DFT results

Q: What does DFT-PBE give for hexagonal CdPbSSe [P6_3mc, no. 186] (uniaxial strain ε = -1.5% along [0001])?
A: The E_strained − E_unstrained is 1.332 meV atom⁻¹ and the stress along the uniaxial loading direction (positive for tension) is -0.884 GPa.

In the lab, unstrained SnO2 (P42/mnm) shows a volume of 11.97 Å³/atom (diffraction).
Q: What does rigid-ion Morse (force field) give for rutile SnO2 [P42/mnm] (+0.8% biaxial strain in the (001) plane)?
A: The atomic volume is 12.1 Å³ per atom.

Q: What does DFT-PBEsol give for monoclinic Ni4YLuSi4 [C2/m, no. 12] (under biaxial strain of +1.5% in the (001) plane)?
A: The electronic density of states near the Fermi level (within about 0.2 eV) is 0.626 states/eV per atom, the E_strained − E_unstrained is 5.645 meV atom⁻¹ and the average in-plane stress (tensile positive) is 4.165 GPa.

Q: What does PBEsol+D3(BJ) give for hexagonal GaAlBa [P-6m2, no. 187]?
A: The lowest optical-branch frequency at the BZ center (negative for an imaginary mode) is 89.59 cm^-1.

Task: estimate the DFT (LDA) result for trigonal TiAsCl [P3m1, no. 156].
Answer: elastic tensor component C13 11.34 GPa, elastic tensor component C33 50.02 GPa and elastic tensor component C44 14.42 GPa

Q: What does r2SCAN+rVV10 give for orthorhombic TiZr2Pb3O9 [Amm2, no. 38] (under biaxial strain of -3% in the (100) plane) (remark: doubtful)?
A: The average electron effective mass is 1.45 mₑ.

Q: What does MACE-MPA-0 (machine-learned potential) give for orthorhombic Zr2PbBaO6 [Cmmm, no. 65]?
A: The lowest optical-branch frequency at the BZ center (negative for an imaginary mode) is -101.2 cm^-1.

In the lab, TiC (Fm-3m) shows a volume of 10.13 Å³/atom (diffraction).
Task: estimate the DFT-PBEsol result for zinc-blende TiC [F-43m].
Answer: atomic volume 12.9 Å³ per atom